Within PBE+D3(BJ), zincblende BP (space group F4̄3m) is found to have a volume of 11 Å³/atom. In experiments on it, the volume is 11.68 Å³/atom (diffraction).

Bi4Se3 (space group R-3m) was studied in DFT (PBEsol), where its formation energy equals -0.3 eV/atom.

CdSnO₃ (space group C2/m) was studied in HSE06@PBE, where its calculated smallest direct gap equals 2.242 eV. Experiment gives CdSnO3 (Pnma) a band gap of 3.0 eV (powder).

NiO (space group R3̄m) (+3% uniaxial strain along [11-20]) was studied in PET-OMat-S (machine-learned potential), where its volume equals 10 Å³/atom. As measured, unstrained NiO (Fm-3m) has a volume of 9.12 Å³/atom (diffraction).

AlB₇P₈ (space group Pmm2) was studied in DFT-LDA (remark: doubtful: it includes the strain energy of another functional's geometry), where its formation energy equals 0.2 eV/atom.

GeHfN₂ (space group R3̄m) was studied in DFT (PBE), where its density equals 8.943 g/cm³, its mean distance to the nearest neighbour equals 2.289 Å, its lattice constant a equals 3.253 Å, its lattice constant c equals 16.97 Å and its mean distance from the Hf site to its 6 nearest neighbours equals 2.220 Å.

Within DFT (PBE), NbWCN (space group Pmn2₁) is found to have a density of states within about 0.2 eV of the Fermi level of 0.129 states/eV per atom.

Within r2SCAN meta-GGA, SiC₄ (space group R3m) (+2% biaxial strain in the (0001) plane, other dimensions held) is found to have a calculated band gap of 1.4 eV.